polar o-ZrO2 with 3.12% of the cations replaced by Mn and 1.56% of the O sites left vacant as compensation, zero stress, one Zr31MnO63 special quasirandom structure (SQS) by r2SCAN meta-GGA (remark: not checked against measurements) -> cell parameter a 5.281 Å, cell length b 5.070 Å, c lattice parameter 5.109 Å
hexagonal Rh6CaAs4 in P-6m2 by r2SCAN meta-GGA -> unit-cell edge length a 7.227 Å, unit-cell parameter c 3.774 Å [measured: a = 7.201, c = 3.755 Å (diffraction)]